Simulation summary

crystal, symmetry, case, functional, calculated widest DOS gap near the Fermi level E_F [eV], calculated ε(lowest unoccupied) − ε(highest occupied) [eV], experimental value
1T-HfS2, P-3m1, -, DSH, 2.143, 2.143, "band gap = 2.01 eV (CdI2-type layered hexagonal, single crystal, 300 K, optical absorption)"
orthorhombic ordered Cd₀.₂₅Zn₀.₇₅Te, No. 25, "V_{Zn}⁰ center (site 1 of 2), 32-atom supercell", HSE06, 1.915, 0.000, -
CaSn2Se3, C2/m, "Sb substituting for Ca, 1 in 5", HSE06, 0.405, 0.000, -
monoclinic ordered Mg₀.₃₇₅Cd₀.₂₅Zn₀.₃₇₅Se, No. 6, -, HSE12s, 2.416, 2.416, -